1. AuCd in P63/mmc: PET-OMat-S (machine-learned potential) (remark: without LO-TO splitting) highest Γ-point phonon frequency 155 1/cm
2. ordered Ge1.5Si1.5N4 in Pm, No. 6, +1.5% biaxial strain in the (001) plane: HSE06@PBE computed band gap 4.5 eV
3. RuSiV in P-62m, No. 189: PBE unit-cell parameter a 6.335 Å, c 3.543 Å, calculated density 7.287 g/cm^3, nearest-neighbor distance averaged over all atoms 2.464 Å
4. Pt3Fe in C2/m: LDA total magnetic moment per atom 1.0 μB/atom; vs expt.: Fe0.25Pt0.75 (alloy, Fm-3m): saturation moment per atom = 0.94 μB (4.2 K, magnetization)
5. Ti3Co3Ge2Si in P-6, at 12 GPa: PBE mean density of states in a window of roughly ±0.2 eV centred on E_F 0.707 states/eV per atom
6. wurtzite SiGe in P63mc, at 4 GPa: GW (G₀W₀@LDA) computed E_g (direct) 1.107 eV
7. stannite-type Cu2GeSe4Zn: HSE06 computed E_g (direct) 0.497 eV; vs expt.: Cu2GeSe4Zn (I-4): band gap = 1.38 eV (powder, diffuse reflectance)
8. ordered WS1.75Te0.25 in P3m1, No. 156, -1.5% uniaxial strain along [11-20]: PBE+D3(BJ) unit-cell parameter a 3.188 Å, c 24.72 Å, calculated density 8.374 g/cm^3, nearest-neighbor distance averaged over all atoms 2.429 Å, smallest first-neighbour distance of tungsten 2.392 Å, longest center-to-vertex distance in the W coordination polyhedron 2.711 Å
9. LiTi in P4/nmm, No. 129: PET-OMat-S (machine-learned potential) V/N 18 Å3/atom
10. Al4SSeTe2 in P3m1, No. 156, at 0.5 GPa: PBE+D3(BJ) computed band gap 0.9 eV
11. WTe2, sheet, -0.8% uniaxial strain in its plane, at right angles to a shortest lattice vector: CHGNet 0.3.0 (machine-learned potential) wavenumber of the lowest-lying optical phonon at the Brillouin zone centre (negative if imaginary) 83.98 1/cm
12. Cl6Re in R-3, No. 148, at 4 GPa: LDA mean density of states in a window of roughly ±0.2 eV centred on E_F 0.728 states/eV per atom, largest single-site spin moment (m_max) 0.000 μ_B
13. Co3Ni2Si10 in C2/m, No. 12: PBEsol bulk modulus B_0 187 GPa
14. HLiO in P4/nmm, No. 129, -1.6% uniaxial strain along [110]: PBE+D3(BJ) (remark: doubtful) c 4.099 Å; vs expt.: unstrained HLiO (tetragonal, P4/nmm): a = 3.55, c = 4.35 Å
15. NbO6Pb2Zr in Fm-3m, No. 225: PBE mean density of states in a window of roughly ±0.2 eV centred on E_F 0.356 states/eV per atom
16. ferrite (Fe): r2SCAN V/N 12 Å3/atom; vs expt.: volume = 11.76 Å³/atom (298 K, diffraction)